DFT results

* hexagonal AlS [No. 194]: LDA hole mass (harmonic mean over directions) 0.577 m_e
* rhombohedral TaS2 [No. 166], +3.6% uniaxial strain along [11-20]: rev-vdW-DF2 volume 19.8 Å³/atom [observed: unstrained TaS2 (Fmm2): volume = 35.06 Å³/atom (diffraction)]
* HfPd [P4/nmm], +1.5% biaxial strain in the (110) plane: PBEsol (remark: doubtful) mean Fermi velocity 2.593 10⁵ m/s
* tetragonal Cs2LiLuI6 [No. 123], P4/mmm order with 33% unlike pairs: revTPSS (remark: doubtful: it includes the strain energy of another functional's geometry) energy relative to the Fm-3m order 55.80 meV/atom